1. In3P2As [Cc], +1% uniaxial strain along [001]: PBE0@PBE calculated Eg^dir 1.542 eV
2. lead nickel hafnium oxide (PbNi3Hf4O12) [Pm, #6]: PBE+U volume per atom 12 Å^3/atom
3. ordered W0.5Mo0.5S2 [P-6m2, #187]: PET-OMat-S+D3(BJ) (machine-learned potential) volume per atom 18 Å^3/atom
4. Pu2C3-type C3La2, biaxial ε∥ = +0.8%, (001) plane: PBE volume per atom 17 Å^3/atom; vs experiment: unstrained C3La2 (I-43d): volume = 17.14 Å³/atom (diffraction)
5. CHf2N2Ti [I4mm, #107], (001) in-plane biaxial strain of +1%, no out-of-plane cell relaxation: PBEsol average nearest-neighbor distance 2.167 Å, shortest Hf nearest-neighbour distance 2.171 Å, longest Hf–neighbour distance in the first coordination sphere 2.349 Å
6. GeHfO6Zn2 [R3, #146], biaxial ε∥ = +1.6%, (0001) plane: HSE06 calculated Eg 4.4 eV
7. ruthenium platinum nickel silicide (RuPt2NiSi2) [R-3m, #166], cell parameters taken from CoPt2NiSi2: LDA average nearest-neighbor distance 2.373 Å, average nearest-neighbor distance at the 8-coordinate Ru site 2.529 Å
8. lanthanum nickel phosphide (LaNi2P2) [I4/mmm, #139]: PBEsol (ρλ)_c 12.50 10⁻¹⁶ Ω m²
9. titanium tantalum germanide (TiTaGe2) [Pmm2, #25], cell parameters taken from TiTaSi2: PBE mean density of states in a window of roughly ±0.2 eV centred on EF 0.519 states/eV per atom, mean Fermi speed 5.372 10⁵ m/s
10. ordered In0.5Ga0.5S, freestanding sheet, cell parameters taken from InGaSe2: MACE-MPA-0+D3(BJ) (machine-learned potential) softest optical mode frequency at q = 0 (negative if unstable) 56.43 cm⁻¹
11. ordered GeS0.25Se0.25Te0.5 [P1, #1]: MACE-MPA-0 (machine-learned potential) (remark: doubtful: it includes the strain energy of another functional's geometry) relative energy vs. the Pm ordering with 33% heteroatomic pairs 0.702 meV/atom
12. TmFe2In intermetallic [Fm-3m, #225]: r2SCAN+rVV10 (remark: doubtful) volume per atom 17 Å^3/atom
13. barium nickel tin telluride (BaNiSnTe4) [I-4, #82], biaxial ε∥ = +0.75%, (001) plane: PBE mean density of states in a window of roughly ±0.2 eV centred on EF 0.415 states/eV per atom, E_strain 0.343 meV/atom, half-trace of the in-plane stress tensor (compression negative) 0.279 GPa
14. mu-Co7Nb6 [R-3m, #166], biaxial ε∥ = +2%, (0001) plane: PBEsol strain perpendicular to the (0001) plane -1.436 %
15. lithium cadmium manganese oxide (Li2CdMn3O8) [R-3m, #166]: PBE softest optical mode frequency at q = 0 (negative if unstable) 89.24 cm⁻¹
16. TiTaCoAl [Pmmm]: PBE calculated Eg 0.0 eV